Task: estimate the HSE06 result for C$_{18}$H$_{14}$FNO$_4$ (space group P2$_1$, #4).
Answer: calculated E$_g$ (direct) 4.06 eV and calculated E$_g$ (with SOC) 4.06 eV

Task: estimate the HSE06 result for Ac2 Co1 Li1 O6 (space group I4/mmm, #139).
Answer: calculated E$_g$ (direct) 2.00 eV and calculated E$_g$ (with SOC) 1.65 eV

Measurements on RbIO3 (R3m) find an optical gap of 4.0 eV (at an unstated temperature).
Q: What does r2SCAN give for rubidium iodate (space group R3m, #160)?
A: The calculated E$_g$ (direct) is 3.23 eV and the calculated E$_g$ (with SOC) is 3.01 eV.

Q: What does HSE06 give for Na3Sr2EuBiSb2 (space group Amm2)?
A: The calculated E$_g$ (direct) is 1.15 eV.

Q: What does HSE06 give for Bi6MgNb3O18 (space group P1)?
A: The calculated E$_g$ (direct) is 1.00 eV and the calculated E$_g$ (with SOC) is 0.93 eV.

Q: What does HSE06 give for Cl4 Na1 Tc1 (space group P-1, #2)?
A: The calculated E$_g$ (direct) is 3.00 eV.

Task: estimate the HSE06 result for Cd2ZnTe3 (space group Cc).
Answer: calculated E$_g$ (direct) 1.76 eV, calculated E$_g$ (with SOC) 1.47 eV and calculated min. direct gap (incl. SOC) 1.47 eV

Q: What does HSE06 give for Au2 O7 Te2 (space group Pba2, #32)?
A: The calculated E$_g$ (direct) is 2.62 eV, the calculated E$_g$ (with SOC) is 2.69 eV and the calculated min. direct gap (incl. SOC) is 2.69 eV.

Task: estimate the r2SCAN+rVV10 result for C12H7Cl4NO2S (space group P-1).
Answer: calculated E$_g$ (direct) 3.54 eV

Q: What does HSE06 give for Br6 Rb1 Tl3 (space group P2$_1$/c, #14)?
A: The calculated E$_g$ (direct) is 2.37 eV, the calculated E$_g$ (with SOC) is 2.26 eV and the calculated min. direct gap (incl. SOC) is 2.36 eV.

Task: estimate the HSE06 result for Sr2SnF8 (space group C2/m).
Answer: calculated E$_g$ (direct) 6.85 eV, calculated E$_g$ (with SOC) 6.85 eV and calculated min. direct gap (incl. SOC) 6.85 eV

Task: estimate the HSE06 result for C5H11Cl2O3V (space group P-1).
Answer: calculated E$_g$ (direct) 3.44 eV and calculated E$_g$ (with SOC) 3.41 eV

Q: What does HSE06 give for BaLu2Te4 (space group Pnma)?
A: The calculated E$_g$ (direct) is 1.33 eV, the calculated E$_g$ (with SOC) is 1.07 eV and the calculated min. direct gap (incl. SOC) is 1.07 eV.

Task: estimate the HSE06 result for C$_6$H$_6$ClN$_3$ (space group P2$_1$/c, #14).
Answer: calculated E$_g$ (direct) 4.01 eV and calculated E$_g$ (with SOC) 3.85 eV

Task: estimate the HSE06 result for Ba2 Nb1 O6 W1 (space group Fm-3m, #225).
Answer: calculated E$_g$ (direct) 0.96 eV

Q: What does HSE06 give for Cd2 O6 Pa1 V1 (space group R3, #146)?
A: The calculated E$_g$ (direct) is 2.68 eV.

Q: What does HSE06 give for Cr1 F6 Sr1 (space group C2/m, #12)?
A: The calculated E$_g$ (direct) is 2.99 eV.

Q: What does r2SCAN+rVV10 give for Hg3 I8 Rb2 (space group Cm, #8)?
A: The calculated E$_g$ (direct) is 2.03 eV and the calculated E$_g$ (with SOC) is 1.80 eV.

Q: What does HSE06 give for Ni3 Pd1 Se6 Tl2 (space group P-3m1, #164)?
A: The calculated E$_g$ (direct) is 0.75 eV, the calculated E$_g$ (with SOC) is 0.59 eV and the calculated min. direct gap (incl. SOC) is 0.69 eV.

Q: What does HSE06 give for Cr(BF4)2 (space group C2/m)?
A: The calculated E$_g$ (direct) is 4.27 eV.

Task: estimate the HSE06 result for Br6 Na1 Os1 (space group C2/c, #15).
Answer: calculated E$_g$ (direct) 1.43 eV

Task: estimate the GW (G0W0 from r2SCAN) result for Rb3ZnH5 (space group I4/mcm).
Answer: calculated E$_g$ (direct) 5.97 eV, Z$_{VBM}$ 0.78, spectral weight of the quasiparticle peak at the CBM 0.84, calculated E$_g$ (with SOC) 5.90 eV and calculated min. direct gap (incl. SOC) 5.98 eV

Q: What does r2SCAN+U give for CsCeIn2Br6 (space group R3)?
A: The calculated E$_g$ (direct) is 2.12 eV.

Q: What does HSE06 give for Ce3Au3Bi4 (space group I-43d)?
A: The calculated E$_g$ (direct) is 0.83 eV.